Calculated properties

revPBE+D3 run on half-Heusler SnPtMn [F-43m] finished: Mn spin magnetic moment m_s = 3.67 μ_B [measured: ordered moment = 3.52 μB (cubic half-Heusler, for Mn, 2 K, powder neutron diffraction)]
vdW-DF2 run on braunite Mn7SiO12 finished: Mn spin magnetic moment m_s = 3.93 μ_B
BLYP run on orthopyroxene-type manganese metagermanate finished: Mn spin magnetic moment m_s = 4.08 μ_B [measured: ordered moment = 4.27 μB (orthopyroxene (enstatite type), for Mn, 1.1 K, second Mn sublattice, neutron diffraction)]
vdW-DF3-opt2 run on orthorhombic bixbyite manganese(III) oxide finished: Mn spin magnetic moment m_s = 3.21 μ_B [measured: ordered moment = 3.1 μB (for Mn, 2 K, neutron powder diffraction)]
optB86b-vdW run on MnKCs2F6 [Fm-3m] finished: Mn spin magnetic moment m_s = 3.17 μ_B
HSE06+D3 run on MnB4 [P21/c] finished: Mn spin magnetic moment m_s = 0.83 μ_B
vdW-DF2 run on spinel MnFe2O4 [Fd-3m] finished: Mn spin magnetic moment m_s = 3.13 μ_B, Fe spin magnetic moment m_s = 3.61 μ_B [measured: ordered moment = 4.6 μB (spinel, for Mn, 4.2 K, tetrahedral A site, neutron diffraction), ordered moment = 4.6 μB (spinel, for Fe, 4.2 K, octahedral B site, neutron diffraction)]
SCAN run on helvite (Mn4Be3Si3O12S) finished: Mn spin magnetic moment m_s = 4.03 μ_B
LAK run on Mn3Al2Si3O12 [Ia-3d] finished: Mn spin magnetic moment m_s = 4.35 μ_B
SCAN run on pyrophanite (manganese titanate) [R-3] finished: Mn spin magnetic moment m_s = 4.04 μ_B [measured: ordered moment = 4.529 μB (for Mn, 5 K, neutron powder diffraction)]
LDA run on Mn2BaSb2 [I4/mmm] finished: Mn spin magnetic moment m_s = 3.12 μ_B [measured: ordered moment = 3.83 μB (tetragonal ThCr2Si2-type, single crystal, for Mn, 6 K, single-crystal neutron diffraction)]
BEEF-vdW run on SnIrMn [F-43m] finished: Mn spin magnetic moment m_s = 3.72 μ_B
MS2 run on half-Heusler NiMnSb [F-43m] finished: Mn spin magnetic moment m_s = 3.74 μ_B, Ni spin magnetic moment m_s = 0.20 μ_B [measured: ordered moment = 3.85 μB (half-Heusler, for Mn, spin moment only, XMCD sum rules), ordered moment = 0.19 μB (for Ni, at 15 K, by polarised neutron scattering)]
AM05 run on Mn2BaP2 [I4/mmm] finished: Mn spin magnetic moment m_s = 1.31 μ_B [measured: ordered moment = 4.2 μB (ThCr2Si2-type tetragonal, powder, for Mn, neutron diffraction)]
r2SCAN+U run on wolframite-type manganese molybdate finished: Mn spin magnetic moment m_s = 4.11 μ_B
r2SCAN+D3 run on Mn3B4 [Immm] finished: Mn spin magnetic moment m_s = 2.42 μ_B [measured: ordered moment = 0.44 μB (powder, for Mn, Mn at 4(g) site, neutron diffraction)]
MS2 run on Mn2CaO4 [Pbcm] finished: Mn spin magnetic moment m_s = 3.10 μ_B [measured: ordered moment = 3.6 μB (orthorhombic, for Mn, 4.2 K)]
r2SCAN+U run on BaMnO3 (barium manganite) [P63mc] finished: Mn spin magnetic moment m_s = 2.54 μ_B [measured: BaMnO3 (P63/mmc): ordered moment = 1.31 μB (for Mn, 1.7 K, neutron powder diffraction)]
AM05 run on Sm2Mn3Sb4S12 [C2/m] (remark: 4f moments left out) finished: Mn spin magnetic moment m_s = 3.96 μ_B
vdW-DF3-opt2 run on LuMnO3 [P63cm] finished: Mn spin magnetic moment m_s = 3.02 μ_B [measured: ordered moment = 3.3 μB (for Mn, 10 K, neutron powder diffraction)]
r2SCAN run on manganese aluminate spinel finished: Mn spin magnetic moment m_s = 3.95 μ_B [measured: ordered moment = 3.58 μB (spinel, for Mn, 4.2 K, tetrahedral site, inversion 0.042, not corrected for inversion, neutron diffraction)]
revPBE+D3 run on pyrite-type manganese diselenide (remark: D3 may have made this false) finished: Mn spin magnetic moment m_s = 2.86 μ_B [measured: ordered moment = 5 μB (cubic, for Mn, 4.2 K)]
vdW-DF-cx run on Cu2MnAl Heusler alloy [Fm-3m] finished: Mn spin magnetic moment m_s = 3.30 μ_B [measured: ordered moment = 3.7 μB (for Mn, 77 K, neutron diffraction)]
r2SCAN0 run on Heusler GaVMn2 [Fm-3m] finished: Mn spin magnetic moment m_s = 4.09 μ_B, V spin magnetic moment m_s = 2.58 μ_B [measured: ordered moment = -1.28 μB (for Mn, 295 K, neutron diffraction at room temperature), ordered moment = 0.7 μB (for V, with roughly 8% anti-site disorder, at 6 K, by neutron diffraction)]
SCAN run on mullite-type Mn2BiO5 finished: Mn spin magnetic moment m_s = 3.13 μ_B
LAK run on calcite-type manganese carbonate finished: Mn spin magnetic moment m_s = 4.30 μ_B [measured: ordered moment = 5 μB (calcite, for Mn)]
LDA run on Ru2MnGe [Fm-3m] finished: Mn spin magnetic moment m_s = 2.81 μ_B [measured: ordered moment = 3.8 μB (for Mn, neutron diffraction)]
rVV10 run on CdI2-type manganese(II) iodide finished: Mn spin magnetic moment m_s = 4.39 μ_B [measured: ordered moment = 4.6 μB (trigonal, for Mn, 1.3 K)]
r2SCAN+U+rVV10 run on cubic perovskite TlMnCl3 [Pm-3m] finished: Mn spin magnetic moment m_s = 4.42 μ_B [measured: TlMnCl3 (phase not stated): ordered moment = 4.7 μB (for Mn, 4.2 K, neutron diffraction)]
B3LYP run on MnPS3 [C2/m] (remark: it relaxed far from the starting structure) finished: Mn spin magnetic moment m_s = 4.46 μ_B [measured: ordered moment = 4.43 μB (monoclinic layered, antiferromagnetic, for Mn, neutron powder diffraction)]
PBEsol run on C14 Mn2Sc [P63/mmc] finished: Mn spin magnetic moment m_s = 0.55 μ_B
SCAN run on Na2MnGe2Se6 [I4/mcm] finished: Mn spin magnetic moment m_s = 4.30 μ_B